Calculated properties

## α-cristobalite silica(001) [P4₁2₁2], 5.3-Å-thick slab
HSE06@PBE results
ionization potential (IP): 9.08 eV
expt.: SiO2 (amorphous): ionisation energy 9.4 eV

## rutile-type zirconia(001), 4.8-Å-thick slab
DFT (PBEsol) results
ionization potential (IP): 4.70 eV

## beta-silicon nitride(0001) [P6₃/m], 5.9-Å-thick slab
DFT (PBE) results
ionization potential (IP): 6.16 eV

## MgGeO₂(001) [Pnma], 15.1-Å-thick slab
r2SCAN meta-GGA results
ionization potential (IP): 5.44 eV

## 2H-tin disulfide [P3̄m1], ultrathin sheet, 4L
r2SCAN+D3(BJ) results
ionization potential (IP): 6.94 eV
expt.: SnS2 (P-3m1): ionisation energy 6.44 eV (single crystal, 300 K, slight surface contamination, possible band bending, XPS)

## gallium antimonide(110), 17.6-Å-thick slab
PW91 results
ionization potential (IP): 4.37 eV
expt.: ionisation energy 4.79 eV (single crystal, (110) face, 1x1 surface)

## Bi3SbSe3Te3 [Pm], sheet, 1 layer
PBE+D3(BJ) results
remark: doubtful
ionization potential (IP): 5.70 eV

## aluminum niobate(010) [Pbcn], 5.6-Å-thick slab
revPBE results
ionization potential (IP): 7.20 eV

## Zn₂MgO₃(010) [Imm2], 14.5-Å-thick slab
DFT (PBEsol) results
ionization potential (IP): 6.19 eV

## Bi₂AgS₃Br(010) [P2₁/m], 8.0-Å-thick slab
HSE06@PBE results
ionization potential (IP): 5.87 eV

## ordered AlP₀.₅As₀.₅(010) [Cm], 17.9-Å-thick slab
PBE0@PBE results
ionization potential (IP): 6.30 eV

## rhombohedral tungsten disulfide, ultrathin sheet, thickness 1 layer
DFT-LDA results
ionization potential (IP): 5.94 eV
expt.: WS2 (R3m): ionisation energy 5.74 eV (film, 1 layer)